Calculated properties

CsCl-type YMg by vdW-DF2 => V/N 27.9 Å³ per atom; vs measured: volume = 27.65 Å³/atom (diffraction)
tetragonal V₅Ge₃ (I4/mcm, tetragonal) by r²SCAN => V/N 13.8 Å³ per atom; vs measured: V5Ge3 (P63/mcm): volume = 14.23 Å³/atom (diffraction)
monoclinic LuCd₄O(BO₃)₃ (Cm, monoclinic) by r²SCAN+D3 => E_f -2.26 eV atom⁻¹
hexagonal CeCo₃B₂ (P6/mmm, hexagonal) by optB86b-vdW => E_f -0.51 eV atom⁻¹
orthorhombic Sr₂Si₅N₈ (Pmn2₁, orthorhombic) by BEEF-vdW => E_f -1.15 eV atom⁻¹
rock-salt burnt lime by PBE+D3 => K0 113 GPa; vs measured: bulk modulus = 112 GPa (piston displacement)
half-Heusler LuPtBi by LAK => V/N 25.4 Å³ per atom
LiBa4Ga5Se12 (P-421c) by revPBE+D3 => E_f -1.24 eV atom⁻¹
monoclinic ordered Ba₀.₆Sr₀.₄TiO₃ (C2/m, monoclinic), geometry: r2SCAN by r²SCAN with independent particles and HSE06's gap, at 589 nm => refraction index 2.37, refractive index anisotropy (Δn) 0.00226; vs measured: Ba0.6Sr0.4TiO3 (alloy, Pm-3m): refractive index = 2.25 (film, at 800 nm, Mn-doped)
tetragonal ferrous telluride by PBE+U => spin magnetic moment of Fe 3.39 μ_B; vs measured: ordered moment = 2 μB (for Fe, approximate, slightly off-stoichiometric)
iseite (Mn₂Mo₃O₈) by HSEsol => spin magnetic moment of Mn 4.15 μ_B, spin magnetic moment of Mo 0.00 μ_B; vs measured: ordered moment = 4.2 μB (for Mn, with the two Mn sites' moments constrained to be equal, at 2 K, by neutron diffraction, on a powder)
CaMg2 (P63/mmc) by r²SCAN+D4 => lattice parameter a 6.235 Å, length of lattice vector c 10.089 Å; vs measured: a = 6.22, c = 10.1 Å (MgZn2 type (C14))
monoclinic molybdenum(III) sulfide (P2₁/m, monoclinic) by PBE0 => V/N 16.3 Å³ per atom; vs measured: volume = 16.48 Å³/atom (diffraction)
B2 YCu by r²SCAN => V/N 20.8 Å³ per atom
antifluorite dimagnesium germanide by r²SCAN0 => second-order elastic constant C33 130 GPa, second-order elastic constant C44 51.0 GPa, second-order elastic constant C66 51.0 GPa; vs measured: C44 = 46.5 GPa
CsCl-type caesium iodide (Pm3̄m, cubic) by vdW-DF2 => E_f -1.67 eV atom⁻¹; vs measured: formation enthalpy = -336.7 kJ/mol, or -1.745 eV/atom (B2, 298 K)
cubic copper (Fm3̄m, cubic) by vdW-DF3-opt2 => V/N 11.7 Å³ per atom; vs measured: volume = 11.49 Å³/atom (180 K, diffraction)
chalcopyrite silver aluminium diselenide by vdW-DF3-opt2 => E_f -0.59 eV atom⁻¹
triclinic strontium lithium aluminum nitride (P1̄, triclinic), geometry: r2SCAN by QSGW => calculated Eg (direct) 6.06 eV
K2Mo3O10 (C2/c) by B3LYP => optical dielectric constant 2.82
Heusler Co₂TiSn (Fm3̄m, cubic) by vdW-DF3-opt2 => spin magnetic moment of Co 1.04 μ_B, spin magnetic moment of Ti 0.02 μ_B; vs measured: ordered moment = 1.03 μB (for Co, Moment per Co)
barite-type barium chromate(VI) by optB88-vdW => lattice parameter a 9.098 Å, lattice parameter b 5.545 Å, length of lattice vector c 7.328 Å; vs measured: a = 9.117, b = 5.526, c = 7.335 Å (powder X-ray diffraction at ambient conditions, on the paper's own axes)
defect chalcopyrite mercury gallium sulfide by r²SCAN => calculated Eg (direct) 2.05 eV; vs measured: smallest direct gap = 2.84 eV
Sc5Ge3 (P63/mcm) by rev-vdW-DF2 => E_f -0.88 eV atom⁻¹
rhombohedral cesium tribromogermanate (R3m, rhombohedral) by vdW-DF3-opt2 => E_f -1.16 eV atom⁻¹
tetragonal copper indium ditelluride (I4̄2d, tetragonal) by SCAN => E_f -0.30 eV atom⁻¹; vs measured: formation enthalpy = -107.1 kJ/mol
inverse spinel cupric ferrite (Imma, orthorhombic) by revPBE+D3 (remark: D3 may have made this false) => total magnetic moment per atom 0.14 Bohr magnetons per atom; vs measured: CuFe2O4 (inverse spinel): saturation moment per atom = 0.186 μB (0 K)
monoclinic tantalum(III) chloride (C2/m, monoclinic) by LAK => E_f -1.53 eV atom⁻¹; vs measured: TaCl3 (cubic): formation enthalpy = -552.3 kJ/mol (298 K)
monoclinic CsSbSe₂ (P2₁/c, monoclinic) by HSE06+D3 => E_f -0.80 eV atom⁻¹
NaCl-type sodium hydride by r²SCAN+rVV10 => lattice parameter a 4.778 Å; vs measured: a = 4.89 Å (rock salt)
monoclinic Ba₃V₄O₁₃ (C2/c, monoclinic) by PBE+U (remark: it relaxed far from the starting structure) => εs 11.3; vs measured: static permittivity = 9.6 (polycrystal, microwave dielectric measurement)
chromium aluminium carbide MAX phase by GGA-PBEsol => spin magnetic moment of Cr 0.00 μ_B, spin magnetic moment of C 0.00 μ_B